Task: estimate the vdW-DF result for YNbO$_{4}$ (space group P-4m2) (at 20 GPa).
Answer: calculated energy gap 1.6 eV
Measurements on YNbO4 (monoclinic fergusonite, C2/c) at ambient pressure find a band gap of 4.56 eV (powder, 300 K, diffuse reflectance).

Q: What does DFT-r2SCAN give for CdZnH$_{4}$ (space group Cmmm)?
A: The calculated energy gap is 0.9 eV.

Task: estimate the DFT-PBEsol result for Li4CoZnIn2 (space group R3m) (+0.8% biaxial strain in the (10-10) plane).
Answer: calculated energy gap 0.0 eV

Q: What does DFT (LDA) give for TiNbSi$_{2}$ (space group Pmmm) (-3% uniaxial strain along [010])?
A: The calculated energy gap is 0.0 eV.

Task: estimate the HSE06@PBE result for NaOH (space group Pbcm) (+0.75% biaxial strain in the (010) plane).
Answer: calculated energy gap 5.2 eV

Q: What does HSE06@PBE give for WSSe (space group P-6m2)?
A: The calculated energy gap is 1.3 eV.
Experiment gives WSSe (P3m1) an optical gap of 1.9 eV (film, 1 layer, 0 K, photoluminescence).

Task: estimate the HSE06@PBE result for SnGeSTe (space group R3m) (+2.25% shear strain between [1-100] and [0001]).
Answer: calculated energy gap 0.5 eV

Task: estimate the HSE06@PBE result for Se (space group P3$_{1}$21).
Answer: calculated energy gap 1.0 eV
When Se (P3121) is measured, the band gap is 1.8 eV (298 K).